First-principles data

Within Boltzmann equation in PET-MAD, on a structure that the potential relaxed and DFT didn't, OZn in P6$_{3}$mc (temperature: 300) is found to have an average lattice thermal conductivity at 300 K from the Boltzmann transport equation with a machine-learned potential of 54.45 W m⁻¹ K⁻¹, a κ$_{L}$ along the highest-κ$_{L}$ direction (BTE, MLIP, 300 K) of 63.33 W m⁻¹ K⁻¹, a smallest eigenvalue of κ$_{lat}$ (ML potential, phonon BTE, T = 300 K) of 50.01 W m⁻¹ K⁻¹, a κ$_{ph}$ anisotropy ratio (max/min, 300 K, MLFF + BTE) of 1.27, an average lattice thermal conductivity without isotope scattering at 300 K from the Boltzmann transport equation with a machine-learned interatomic potential of 61.04 W m⁻¹ K⁻¹ and a mode-averaged relative phonon linewidth ⟨Γ/ω⟩ (MLFF + BTE, 300 K) of 0.70 %. Experiment gives OZn (wurtzite, P63mc) a thermal conductivity of 60 W/(m K) (300 K).
Within r2SCAN, with independent particles, SnYZn in P6$_{3}$/mmc is found to have an imaginary refractive index k of the film at 365 nm of 2.70 and a refractive index n of the film at 365 nm of 2.85.
S$_{6}$Th$_{2}$Zr in P-62m was studied in r2SCAN+rVV10, where its bulk modulus equals 121 GPa.
Li$_{3}$Se$_{4}$ in P-6m2 was studied in r2SCAN+D4, where its bulk modulus equals 32 GPa.
Ga2MoN4 in R-3 was studied in G0W0 with the Bethe-Salpeter equation (from r2SCAN), where its theoretical optical band gap (G0W0-BSE) equals 2.67 eV, its energy of the lowest-lying direct excitonic state at the G₀W₀+BSE level equals 2.67 eV and its theoretical exciton binding energy included in the optical gap equals 0.44 eV.
Si3B4O12 in C2 was studied in r2SCAN+rVV10, where its volumetric mass density equals 2.44 g cm⁻³, its energy relative to the most stable decomposition products equals 31 meV per atom and its cohesive energy per atom equals 6.63 eV atom⁻¹.
CaMg5Ta2O2N6 in Pc (no spin) was studied in DFT (r2SCAN), where its volumetric mass density equals 6.26 g cm⁻³ and its cohesive energy per atom equals 5.45 eV atom⁻¹.
Co$_{2}$SbV in Fm-3m was studied in DFT (r2SCAN), where its atomic volume equals 13 Å^3/atom.
Within r2SCAN+rVV10, CsCuS$_{3}$Te in P2$_{1}$3 is found to have an E$_{form}$ of -0.6 eV atom⁻¹.
GaO$_{3}$V in R-3 was studied in r2SCAN+U, where its bulk modulus equals 229 GPa.
AlN in Pbam was studied in hybrid DFT (HSE06), where its theoretical minimum vertical gap between the valence and conduction bands equals 5.49 eV. Experimentally, AlN (F-43m) has a smallest direct gap of 5.93 eV (film, spectroscopic ellipsometry).
Within r2SCAN with the coupling to phonons, TaNb3C4 in Pm-3m is found to have an electronic specific heat coefficient γ calculated with r2SCAN of 12.66 mJ/(mol K²).
Within r2SCAN+U, AgCuO$_{2}$ in C2/m is found to have a volumetric mass density of 7.08 g cm⁻³, an energy relative to the most stable decomposition products of 48 meV per atom and a density of states at the Fermi level of 0.13 per eV per atom.
CrN$_{2}$Ti in R-3m was studied in r2SCAN, Reuss's bound at 300 K, where its bulk modulus in the Reuss approximation at T = 300 K from the r2SCAN meta-GGA equals 266.6 GPa.
Within DFT (r2SCAN), Fe$_{2}$Ga$_{3}$N$_{5}$ in Cmc2$_{1}$ is found to have a bulk modulus of 188 GPa.
ordered CsIn$_{0.5}$Ga$_{0.5}$Te$_{2}$ in I-42m was studied in r2SCAN+rVV10, where its atomic volume equals 38 Å^3/atom.
Within linear response in r2SCAN, AgGa$_{3}$ in Pmm2 (spin-orbit: if heavy) is found to have a λ$_{e}$-ph of 0.90.
Fe$_{5}$Nb$_{4}$Sb$_{4}$ in P-43m was studied in DFT (r2SCAN), where its volumetric mass density equals 8.77 g cm⁻³, its energy relative to the most stable decomposition products equals 139 meV per atom, its cohesive energy per atom equals 4.65 eV atom⁻¹ and its density of states at the Fermi level equals 0.15 per eV per atom.
Within Boltzmann equation in r2SCAN+D4, GeI$_{2}$La$_{2}$ in R-3m (temperature: 300) is found to have a direction-averaged lattice contribution to the thermal conductivity at 300 K from Boltzmann transport theory at the r2SCAN level of 3.32 W m⁻¹ K⁻¹, a minimum over directions of the lattice thermal conductivity κ$_{l}$ at 300 K from r2SCAN Boltzmann transport of 0.63 W m⁻¹ K⁻¹, a κ$_{ph}$ anisotropy ratio (max/min, 300 K, r2SCAN-BTE) of 7.42, an average phonon linewidth-to-frequency ratio at 300 K from the Boltzmann transport equation with r2SCAN of 1.20 % and a ratio of coherence conductivity κ$_{c}$ to total lattice thermal conductivity κ$_{L}$ at 300 K (BTE with the r2SCAN functional) of 2.00 %.
ZnTe in Cmcm was studied in r2SCAN+rVV10, where its bulk modulus equals 39 GPa. Experimentally, ZnTe (cubic ZnS type, F-43m) has a bulk modulus of 51 GPa (mean cation polyhedral modulus, equals crystal's by symmetry).
Within r2SCAN+rVV10, AlCuHg$_{2}$Te$_{4}$ in Pmn2$_{1}$ is found to have a r2SCAN-BTE κ$_{l}$ ∥ a at 300 K of 1.34 W m⁻¹ K⁻¹, a κ$_{L}$ along b at 300 K (r2SCAN, phonon BTE) of 0.83 W m⁻¹ K⁻¹, a c-axis phonon thermal conductivity κ$_{ph}$ at T = 300 K (Boltzmann transport equation, r²SCAN meta-GGA) of 1.00 W m⁻¹ K⁻¹, a phonon mean free path at which the normalized cumulative κ$_{L}$ reaches 0.5 (BTE with r2SCAN, T = 300 K) of 53.7 nm, a direction-averaged phonon thermal conductivity of the isotopically pure crystal at 300 K from the Boltzmann transport equation with r2SCAN of 1.06 W m⁻¹ K⁻¹ and a four-phonon contribution to the total scattering rate of heat-carrying phonons at 300 K (BTE, r2SCAN) of 26.6 %.
K2FeO3 in C2/c was studied in r2SCAN+U, where its atomic volume equals 15 Å^3/atom.
A (10-10) slab of S in R-3 was studied in r2SCAN+rVV10, where its surface energy per unit area equals 0.2 J/m^2.
Within hybrid DFT (HSE06), KN3H in P1 is found to have a theoretical band-gap energy of 3.6 eV.
Within r2SCAN+rVV10, K$_{2}$O$_{4}$Os in Amm2 is found to have a magnetic moment of 0.0 Bohr magnetons per atom.
Mg$_{3}$N$_{5}$TiW in Cm was studied in DFT (r2SCAN), where its bulk modulus equals 176 GPa.
InSbSe$_{3}$ in Pnma was studied in DFT (r2SCAN), where its electronic contribution to the dielectric constant equals 10.64.
SeTe$_{5}$ in I4/mmm was studied in r2SCAN+rVV10, where its magnetic moment equals 0.0 Bohr magnetons per atom.
Within hybrid DFT (HSE06), Ga$_{2}$LaO$_{6}$Y in Pmc2$_{1}$ is found to have an atomic volume of 11 Å^3/atom.
Within DFT (r2SCAN), Li2SiAs2 in Fdd2 is found to have an E$_{form}$ of -0.5 eV atom⁻¹.
Within DFT (r2SCAN), AcTaO4 in Pnma is found to have an atomic volume of 14 Å^3/atom.
KZnGa3P4 in P3m1 (temperature: 300) was studied in Boltzmann equation in PET-MAD, on a structure that the potential relaxed and DFT didn't, where its average lattice thermal conductivity at 300 K from the Boltzmann transport equation with a machine-learned potential equals 11.08 W m⁻¹ K⁻¹, its κ$_{L}$ along the highest-κ$_{L}$ direction (BTE, MLIP, 300 K) equals 15.35 W m⁻¹ K⁻¹, its smallest eigenvalue of κ$_{lat}$ (ML potential, phonon BTE, T = 300 K) equals 2.55 W m⁻¹ K⁻¹, its κ$_{ph}$ anisotropy ratio (max/min, 300 K, MLFF + BTE) equals 6.03, its average lattice thermal conductivity without isotope scattering at 300 K from the Boltzmann transport equation with a machine-learned interatomic potential equals 11.53 W m⁻¹ K⁻¹ and its mode-averaged relative phonon linewidth ⟨Γ/ω⟩ (MLFF + BTE, 300 K) equals 0.88 %.